Calculated properties

compound & space group & system & experiment & theory & remark & volume per atom [Å³ per atom] \\
\hline
TaRuCu₄ & F4̄3m, cubic & - & - & SevenNet-0 (machine-learned potential) & - & 12.9 \\
Ti4NbMo3Fe4 & P2/m & at 8 GPa & - & PBEsol & - & 13.8 \\
Al₃Se₃S & R3̄m, rhombohedral & - & - & SevenNet-0 (machine-learned potential) & - & 21.0 \\
SiBr₃ & R3̄, rhombohedral & - & SiBr3 (C2/m): volume 33.76 Å³/atom (173 K, diffraction) & PET-OMAD-S+D3(BJ) (machine-learned potential) & - & 30.4 \\
HfNb2P & Cmcm & at 5 GPa & - & r2SCAN & - & 16.9 \\
Cs₄RbCuO₂Se & P4/mmm, tetragonal & - & - & r2SCAN & - & 35.4 \\
Cd₆TiO₈ & Fm3̄m, cubic & - & - & HSE06 & - & 13.5 \\
Os4Ni5 & I4/mmm & - & - & PET-OMat-S (machine-learned potential) & - & 12.5 \\
La2PdNiSb2 & P-6m2 & - & - & PBEsol & - & 23.8 \\
Mn₂Cd₅Ga & Pbam, orthorhombic & - & - & r2SCAN+rVV10 & - & 18.5 \\
MgIr₂O₆ & P4₂/mnm, tetragonal & - & - & MACE-MPA-0 (machine-learned potential) & - & 10.9 \\
Sr₂CuWO₆ & I4/m, tetragonal & - & volume 12.40 Å³/atom (diffraction) & r2SCAN & - & 12.5 \\
Na₂TiF₆ & P3̄1m, trigonal & - & Na2TiF6 (P-3m1): volume 13.93 Å³/atom (diffraction) & PBEsol & - & 13.0 \\
C₁₈H₈B₂N₄O₄ & P1̄, triclinic & pressure: 2 GPa & C18H8B2N4O4 (P-1) at ambient pressure: volume 11.64 Å³/atom (173 K, diffraction) & CHGNet 0.3.0+D3(BJ) (machine-learned potential) & - & 9.1 \\
Zr5TaSi4 & P4/m & +2.4% biaxial strain in the (001) plane & - & r2SCAN & - & 18.6 \\
CO2 & P42/mnm & - & CO2 (Pa-3): volume 14.82 Å³/atom (150 K, diffraction) & HSE06+D3 & doubtful: two programs disagree under rVV10 & 15.1 \\
C₄N₅Te₃ & P1̄, triclinic & - & - & rVV10 & - & 16.4 \\
In₆GaAs₆Sb & R3m, rhombohedral & +3.6% isotropic strain within the (0001) plane & - & r2SCAN & - & 30.1 \\
Ag2MgSiTe4 & I-4 & - & - & PET-OMat-S (machine-learned potential) & - & 32.0 \\
ZrMoWO₈ & Cm, monoclinic & pressure: 12 GPa & - & PBEsol & - & 11.7 \\
Ge₄SSe₃ & P4/mmm, tetragonal & - & - & PET-OMAD-S (machine-learned potential) & - & 20.9 \\
Ga₄Se₃S & Cm, monoclinic & - & - & MACE-MPA-0+D3(BJ) (machine-learned potential) & - & 23.9 \\
C₁₈H₈N₄O₂ & C2/m, monoclinic & pressure: 1 GPa & C18H8N4O2 (C2/m) at ambient pressure: volume 10.04 Å³/atom (296 K, diffraction) & MACE-MPA-0+D3(BJ) (machine-learned potential) & doubtful: it relaxed to a cell whose proportions differ from the given one's by over 8% & 9.7 \\
RbAsI₄O₁₂ & C2, monoclinic & - & - & MACE-MPA-0 (machine-learned potential) & - & 19.6 \\
Ba₂SnAsBi & Cmc2₁, orthorhombic & - & - & MACE-MPA-0 (machine-learned potential) & - & 38.1 \\
Mg₄Sn₂S₃Te₃ & P3m1, trigonal & - & - & PBEsol & - & 23.4 \\
Zn₃S₂Se & P6₃mc, hexagonal & pressure: 6 GPa & - & Stillinger-Weber (force field) & - & 19.7 \\
AgAlTe₂ & Amm2, orthorhombic & - & AgAlTe2 (I-42d): volume 29.31 Å³/atom (diffraction) & r2SCAN & - & 31.2 \\
W₃GaC₂ & P6₃/mmc, hexagonal & - & - & SevenNet-0 (machine-learned potential) & doubtful: it relaxed to a cell whose proportions differ from the given one's by over 8% & 12.6 \\
Ag₃Cd₂BiO₆ & C2/m, monoclinic & - & - & PBEsol & - & 15.5 \\
NiSeO3 & Pnma & -1.5% biaxial strain in the (001) plane & - & HSE06 & not the ground state & 10.8 \\
Ir₈Ni & I4/mmm, tetragonal & uniaxial strain ∥ [100]: +1.5% & - & GFN1-xTB (tight binding) & - & 15.2 \\